crystal & symmetry & system & functional & result & measured \\
\hline
CoNi3Si8 & Pm-3m, No. 221 & Ga incorporated on the Si sublattice (GaSi), 1 in 16 & DFT-PBE & a-axis lattice constant 5.419 Å; average distance from the dopant site to its 4 nearest neighbors 2.400 Å; ΔV_atom/V_atom 0.763 % & - \\
vacancy-ordered double perovskite Cs2SnI6 & - & - & DFT-PBEsol & a-axis lattice constant 11.54 Å & a = 11.653 Å (powder, diffraction) \\